Within DFT (LDA), ordered Sn0.25Si0.25Ge0.5 (R3m) ((0001) biaxial strain, ε = +0.8%) is found to have a volume of 25 Å³ per atom.

ordered Sn0.1Si0.4Ge0.5 (I-4m2) was studied in PET-OMAD-S (machine-learned potential) (remark: without LO-TO splitting), where its highest zone-center phonon equals 390 cm⁻¹.

Within DFT-r2SCAN, Ti5Ga4 (P63/mcm) is found to have a density of states within about 0.4 eV of the Fermi level of 0.989 states/eV per atom.

Pb4Se3Te (R-3m) was studied in DFT-PBE (remark: doubtful: it includes the strain energy of another functional's geometry), where its formation energy equals -0.5 eV per atom.

Within HSE06@PBE, cubic cadmium difluoride (under biaxial strain of -3.6% in the (001) plane, other dimensions fixed) is found to have a calculated smallest direct gap of 5.676 eV. In the lab, unstrained CdF2 (Fm-3m) shows a smallest direct gap of 8.7 eV.

Within DFT-PBEsol, ZrCo6Ge3Si3 (P-6m2) is found to have a lattice constant a of 4.919 Å, a lattice constant c of 7.609 Å, a density of 7.781 g/cm³, a mean distance to the nearest neighbour of 2.378 Å, a shortest distance from Co to its first shell of neighbours of 2.339 Å and a longest distance from Co to its first shell of neighbours of 2.550 Å.

Within DFT-PBEsol, BaB6 (barium boride) (Pm-3m) is found to have a volume of 11 Å³ per atom. In the lab, it shows a volume of 11.11 Å³/atom (diffraction).

Within DFT-PBEsol, HfZrNi2Si4 (Pm) is found to have a density of states within about 0.2 eV of the Fermi level of 0.269 states/eV per atom.

Within PBE0@PBE, alpha-quartz silicon(IV) oxide (P3121) (ε_[0001] = +2%, uniaxial) is found to have a calculated band gap of 8.4 eV. When unstrained SiO2 (quartz, P3121) is measured, the band gap is 9.0 eV (approximate).

Within DFT-PBE, CrW3C2N2 (Fmm2) ((001) biaxial strain, ε = -2.4%) is found to have a density of states within about 0.2 eV of the Fermi level of 0.376 states/eV per atom, an energy relative to the unstrained cell of 32.82 meV/atom and a mean in-plane stress, positive in tension of -23.20 GPa.

Nb4P2O (P-6m2) was studied in DFT-PBEsol, where its density equals 6.955 g/cm³, its mean distance to the nearest neighbour equals 2.254 Å, its lattice constant a equals 3.468 Å, its lattice constant c equals 10.31 Å and its mean distance from the Nb site to its first shell of neighbours equals 2.314 Å.

Cs2PbSnCl6 (P4/mmm) was studied in vdW-DF-cx, where its electron effective mass equals 0.24 electron masses.

Within DFT (LDA), Pt (platinum) is found to have a density of states within about 0.2 eV of the Fermi level of 1.743 states/eV per atom, a mean Fermi velocity of 4.410 10⁵ m/s, a shear modulus (Hill average) of 68.84 GPa, a Young's modulus (Hill average) of 192.0 GPa, an elastic constant C11 of 373.7 GPa and an elastic constant C12 of 268.0 GPa. In the lab, Pt (Fm-3m) shows a shear modulus of 61 GPa (fcc), a Young's modulus of 173 GPa (293 K, 99.9% Pt), a C11 of 347 GPa (cubic, single crystal, 298 K) and a C12 of 250 GPa (single crystal).

NbMoS4 (P-3m1) (-0.8% biaxial strain in the (0001) plane) was studied in GFN1-xTB (tight binding) (remark: doubtful: it relaxed to a cell whose proportions differ from the given one's by over 8%), where its density of states within about 0.4 eV of the Fermi level equals 0.459 states/eV per atom, its energy relative to the unstrained cell equals 0.988 meV/atom and its mean in-plane stress, positive in tension equals -1.365 GPa.

CoNi3 (I4/mmm) (+3% uniaxial strain along [001]) was studied in DFT-PBEsol, where its lattice constant a equals 3.426 Å, its lattice constant c equals 7.183 Å, its density equals 9.260 g/cm³, its mean distance to the nearest neighbour equals 2.422 Å, its shortest distance from Co to its first shell of neighbours equals 2.422 Å and its longest distance from Co to its first shell of neighbours equals 2.482 Å.

LaGdV2O6 (P4/mmm) (pressure: 4 GPa) was studied in HSEsol (remark: not the ground state; doubtful), where its magnetic moment equals 1.1 μB per atom.

W2MoO9 (Cmmm) (+1.6% uniaxial strain along [001], other dimensions held) was studied in DFT-PBE (remark: doubtful: the gap is so narrow that the bands may be inverted), where its hole mass (harmonic mean over directions) equals 1.950 m_e.

Rb5LiS6 (Amm2) was studied in DFT-PBE, where its volume equals 35 Å³ per atom.

Within PW91, LiSbCr4O8 (Imm2) is found to have a volume of 11 Å³ per atom.

KFeTe2 (C2/c) (under biaxial strain of +3% in the (010) plane, other dimensions fixed) was studied in DFT-PBE, where its largest spin moment on one atom equals 2.980 μB, its energy relative to the unstrained cell equals 7.024 meV/atom and its mean in-plane stress, positive in tension equals 1.023 GPa.

Cd3SeTe2 (P3m1) (ε_[0001] = -1.2%, uniaxial) was studied in PET-MAD-S 1.6 (machine-learned potential) (remark: without LO-TO splitting), where its highest zone-center phonon equals 177 cm⁻¹.

Ru2Co (Fmmm) was studied in DFT-r2SCAN, where its calculated band gap equals 0.0 eV.

Within DFT-PBE, zinc-blende Sn0.5Ge0.5 is found to have a volume of 30 Å³ per atom.

Within PET-OMAD-S (machine-learned potential), ordered Cd0.75Hg0.25S (P3m1) is found to have a volume of 25 Å³ per atom.